First-principles data

1. NaH4N3C3O4 (P-1), -1% axial strain in the [001] direction: PBE+D3(BJ) lattice parameter a 3.597 Å, lattice parameter b 9.169 Å, lattice parameter c 9.075 Å, ρ 1.901 g cm⁻³, mean nearest-neighbour (NN) spacing 1.224 Å, smallest first-neighbour distance of oxygen 0.987 Å [measured: NaH4N3C3O4 (P-1): a = 3.597, b = 9.126, c = 9.234 Å (on the paper's own axes)]